First-principles data

At the MN15-L level, Na2Se5 (C2/m, #12) shows a median of the energy distribution of optical transitions of 3.233 eV.
According to r2SCAN, CsKTeSe (P3m1) has a directionally averaged hole effective mass (harmonic mean) of 1.881 m₀.
According to SevenNet-l3i5 (machine-learned potential), ZrMn6GaPb5 (P-6m2, #187) (remark: not the ground state) has a bulk modulus B0 of 67 GPa.
According to LDA+U, CrInF6 (R-3, #148) has an electron effective mass m* of 1.82 m₀.
According to r2SCAN, Mo2FeB2 (P4/mbm) (+2.4% biaxial strain in the (110) plane) has a DOS near EF (about ±0.2 eV) of 0.485 states/eV per atom, a spin polarization around the Fermi energy of 12.14 %, a maximum site-projected spin moment of 2.330 μB, a strain energy of 21.31 meV atom⁻¹ and an average in-plane stress (tensile positive) of 13.02 GPa.
According to rVV10, C3H3BrN2Se3 (P21/m) has a calculated E_gap of 1.21 eV.
At the r2SCAN level, Ga3BN3P (Cm, #8) (lattice fixed to that of Al3BN3P) shows an avg. NN distance rNN of 1.803 Å.
At the PET-MAD-S 1.6 (machine-learned potential) level, Pb4GeSe5 (I4, #79) shows a V/N of 28.6 Å³ per atom.
At the HSE06 level, MnNi3Se2S2 (Cmm2, #35) shows a calculated E_gap of 0.00 eV.
At the r2SCAN level, MgHgZnTe3 (Imm2) shows a directionally averaged hole effective mass (harmonic mean) of 0.245 m₀.
At the r²SCAN+SOC level, Ca2In (P-62m, #189) (remark: doubtful) shows a DOS near EF (about ±0.2 eV) of 0.488 states/eV per atom.
At the PBEsol level, BaVSe3 (Pm-3m, #221) shows a V/N of 23.9 Å³ per atom. When BaVSe3 (P63/mmc) is measured, the volume is 24.87 Å³/atom (diffraction).
At the r²SCAN+D3(BJ) level, C3H5N3O8 (Cmc21, #36) (-0.5% isotropic strain within the (001) plane) shows a strain energy of 0.056 meV atom⁻¹ and an average in-plane stress (tensile positive) of -0.194 GPa.
According to r²SCAN+SOC, Pt2Ga (P63/mmc, #194) has a heat of formation of -0.48 eV/atom.
At the PBEsol level, PbHg4S3Se2 (Imm2) shows a heat of formation of -0.20 eV/atom.
According to PET-OMAD-S (machine-learned potential), V2Pd (Cmcm, #63) has a bulk modulus B0 of 200 GPa.
At the r2SCAN level, VNiSi (Pnma, #62) (-3% isotropic strain within the (010) plane) shows a DOS near EF (about ±0.4 eV) of 0.757 states/eV per atom and an average in-plane stress (tensile positive) of -8.316 GPa.
According to LDA, MgSn2Br6 (C2/m) has a calculated E_gap of 2.33 eV.
At the PBEsol level, ScGaAl2N4 (Cm, #8) shows a heat of formation of -1.25 eV/atom.
At the OFR2 level, Au3InBi (P3m1, #156) shows a heat of formation of -0.06 eV/atom.
At the PBEsol+D3 level, ZnBi2Te (R3m, #160) shows a heat of formation of -0.06 eV/atom.
According to PBEsol, LuScMn4C4 (F222, #22) (+3.6% isotropic strain within the (001) plane) has a V/N of 11.0 Å³ per atom.
According to PBEsol, SrCo4P3 (P4/mmm, #123) (lattice fixed to that of SrRh4P3) has a DOS near EF (about ±0.2 eV) of 0.840 states/eV per atom.
At the HSE03 level, Ti2Sb (P63/mmc, #194) shows a DOS near EF (about ±0.2 eV) of 0.979 states/eV per atom, a GH of 28.79 GPa, a VRH Young's modulus of 80.26 GPa, a C11 of 168.5 GPa, a C12 of 142.7 GPa and a C13 of 56.49 GPa.